First-principles data

1. OsSbTe (P2₁/c), no spin: DFT-PBE computed smallest direct gap 1.19 eV
2. FeMnO₃ (P-1): r2SCAN+U density 5.17 g cm⁻³, energy above the convex hull of competing phases 20 meV atom⁻¹ [measured: FeMnO3 (bixbyite, Ia-3): density = 5.032 g/cm³ (X-ray)]
3. VMgNaO₄ (R-3): DFT-r2SCAN density 2.80 g cm⁻³, energy above the convex hull of competing phases 9 meV atom⁻¹, cohesive energy (E_coh) 5.35 eV/atom
4. BPH₃F₅ (R3m): r2SCAN+D4 magnetization M 0.00 μB per atom
5. RhTe₆Cl₃ (R-3c): the learned potential PET-MAD (at r2SCAN+D4's structures) energy of formation ΔEf from a machine-learned interatomic potential -0.477 eV/atom, ML-potential energy difference with respect to the mixture or the alternative candidate -40 meV atom⁻¹, MLIP pressure at the DFT cell 0.7 GPa
6. Ta₃B₃C (Cmcm): DFT-r2SCAN computed electronic band gap 0.00 eV
7. Rb2LiInI6 (Fm-3m): r2SCAN+rVV10 magnetization M 0.00 μB per atom
8. TiP (P6₃/mmc): DFT-PBE atomic volume 15.5 Å^3/atom
9. Ga₂Cu₂Nd (I4/mmm): DFT-r2SCAN density 7.72 g cm⁻³, energy above the convex hull of competing phases 42 meV atom⁻¹, N(EF) 0.48 per eV per atom
10. MoTiRa₂O₆ (I4/mmm): r2SCAN+U computed smallest direct gap 0.46 eV
11. Al₂Ca₂SiO₇ (P2₁): DFT-r2SCAN magnetization M 0.00 μB per atom
12. GaGdF₆ (R-3): DFT-r2SCAN atomic volume 15.2 Å^3/atom
13. Ga₂Ca₂O₅ (Ima2): DFT-HSE06 computed electronic band gap 4.02 eV
14. MnDyC₂ (Amm2): DFT-r2SCAN formation energy per atom -0.38 eV/atom
15. VOF (Pmn21): DFT-HSE06 HSE06 band gap 2.21 eV
16. GaZr₂B₂ (P-6m2): DFT-PBE rigidity modulus 102 GPa, elastic modulus (E) 249 GPa
17. Ba2BeWO6 (R3m): PBE0 formation energy per atom -2.69 eV/atom
18. BePdSi (P-62m): DFT-r2SCAN atomic volume 12.7 Å^3/atom
19. ZrTiGe (P4/nmm): DFT-r2SCAN highest magnetic moment on any atom 0.76 Bohr magnetons, magnetization 0.19 T, absolute DOS spin polarization at EF 12 %, E(lowest non-FM order) − E(FM) 1.4 meV per magnetic atom
20. Mn₂SiS₄ olivine: DFT-r2SCAN atomic volume 19.7 Å^3/atom [measured: volume = 20.00 Å³/atom (diffraction)]
21. Au₂O₄B (C2/m): DFT-HSE06 computed electronic band gap 2.38 eV
22. MgDy₂Si₂ (P4/mbm): DFT-PBE density 6.22 g cm⁻³, energy above the convex hull of competing phases -48 meV atom⁻¹, N(EF) 0.33 per eV per atom
23. CuAgCs₂Cl₆ (I4/mmm): HSEsol computed smallest direct gap 0.68 eV, density 4.03 g cm⁻³
24. Cs2CoO2 (C2/m): r2SCAN+rVV10 highest magnetic moment on any atom 2.10 Bohr magnetons, magnetization 0.00 T, E(lowest non-FM order) − E(FM) -120 meV per magnetic atom